Within DFT-r2SCAN, Ti₃Ta₂NbC₆ in #10 is found to have a density of 8.669 g/cm³, a mean distance to the nearest neighbour of 2.175 Å, a lattice constant a of 5.393 Å, a lattice constant b of 3.118 Å, a lattice constant c of 7.636 Å and a β of the conventional cell of 90.08 °.
N substituting for O (site 1 of 3) in Ti3SnO8 in Immm (12.5% N) was studied in DFT-r2SCAN, where its lattice constant a equals 6.064 Å, its lattice constant b equals 6.667 Å, its lattice constant c equals 6.581 Å, its mean distance from the doped site to its 3 nearest neighbours equals 2.064 Å and its change in volume per atom equals 2.317 %.
NaLi3F4 in Pm-3m was studied in DFT-r2SCAN, where its volume equals 9.3 Å³/atom.
Within DFT-PBE, NiCu6 in C2/m is found to have a lattice constant a of 8.470 Å, a lattice constant b of 2.564 Å, a lattice constant c of 7.636 Å, a density of 8.854 g/cm³, a mean distance to the nearest neighbour of 2.534 Å and a β of the conventional cell of 95.55 °.
Within DFT-PBE, the (110) surface of inverse Heusler Mn2RuSi in F-43m (8.1 Å film) (remark: doubtful: it includes the strain energy of another functional's geometry) is found to have a surface energy of 2.61 J/m2.
The (110) surface of BaCaSi4 in C2221 (19.5 Å film) was studied in DFT-PBEsol, where its work function equals 2.73 eV.
Within DFT-PBEsol, Cu4Zn2ZrGeS8 in Amm2 is found to have a mean distance from Ge to its 4 nearest neighbours of 2.286 Å.
Within PBE+D3(BJ), a (101̄0)-oriented film of MgTe (magnesium telluride) (about 7 Å thick, with Se for the outermost Te) is found to have an ionization energy of 5.82 eV.
Within revTPSS, Al₃As₂Sb(010) in #44 (6.2 Å film) is found to have a calculated band gap of 0.00 eV.
Within RPBE, a (001) film of Ag2In5 (about 7 Å thick ({210} on the underlying cubic axes), with Au for the outermost In) is found to have a work function of 3.95 eV.
A nanosheet of β-indium(II) selenide in #194 (2 layers) was studied in r²SCAN+D3(BJ), where its calculated band gap equals 1.53 eV. Measurements on bulk InSe (P63/mmc) find a band gap of 1.27 eV (300 K, optical absorption).
Within DFT-PBE, ordered Ga₀.₅Al₀.₅Sb in #156 is found to have a calculated gap between filled and empty levels of 0.065 eV.
vanadium aluminium carbide MAX phase(112̄0) in #194 (4.3 Å film) was studied in DFT-r2SCAN (remark: doubtful: the average over energy may be far from the value at the Fermi level itself, and can even change the other way), where its density of states within about 0.2 eV of the Fermi level equals 0.461 states/eV per atom.
Cd₂SnGeO₆ in #146 was studied in DFT-PBEsol, where its lattice constant a equals 5.407 Å, its lattice constant c equals 13.45 Å, its density equals 7.492 g/cm³, its mean distance to the nearest neighbour equals 1.984 Å and its mean distance from Cd to its 3 nearest neighbours equals 2.183 Å.
Within DFT-PBEsol, the (112̄0) facet of WP (tungsten monophosphide) in #187 (6.4 Å film) is found to have a density of states within about 0.2 eV of the Fermi level of 0.590 states/eV per atom.
A neutral Sn monovacancy (V_Sn) in ordered Sn₀.₅Ge₀.₅O₂ in #65 (24-atom cell) was studied in DFT-PBEsol (remark: doubtful), where its net spin moment of the cell equals 3.969 μB.
Within DFT-HSE06, a Si dopant on a P site (Si_P) in GaP (gallium monophosphide) in #156 (1 in 18) (remark: doubtful) is found to have a net spin moment of the cell of 1 μB.
Within DFT-PBE, B27 titanium monosilicide(010) (3.6 Å film) is found to have a work function of 4.32 eV.
A neutral B interstitial in 4H-Cu in P63/mmc (36-atom cell) was studied in DFT-PBEsol, where its largest shift of a host atom equals 0.148 Å.
Hf₃C₂N(100) in #12 (6.8 Å film) was studied in DFT-PBE, where its density of states within about 0.2 eV of the Fermi level equals 0.192 states/eV per atom.
zinc-blende gallium(III) antimonide in #216 was studied in PET-MAD-S 1.6 (machine-learned potential), where its bulk modulus equals 48 GPa. Measurements on it find a bulk modulus of 56 GPa (zincblende).
RuIrCo₃ in #107 was studied in DFT-PBEsol, where its formation energy equals 0.09 eV/atom.
The (100) surface of YTaO4 in P21 (15.3 Å film) was studied in DFT (LDA), where its electron affinity equals 4.30 eV.
Co₃PdGeSi₃ in #146 was studied in PET-OMat-S (machine-learned potential), where its elastic constant C44 equals 69.83 GPa and its Poisson's ratio (Hill average) equals 0.325.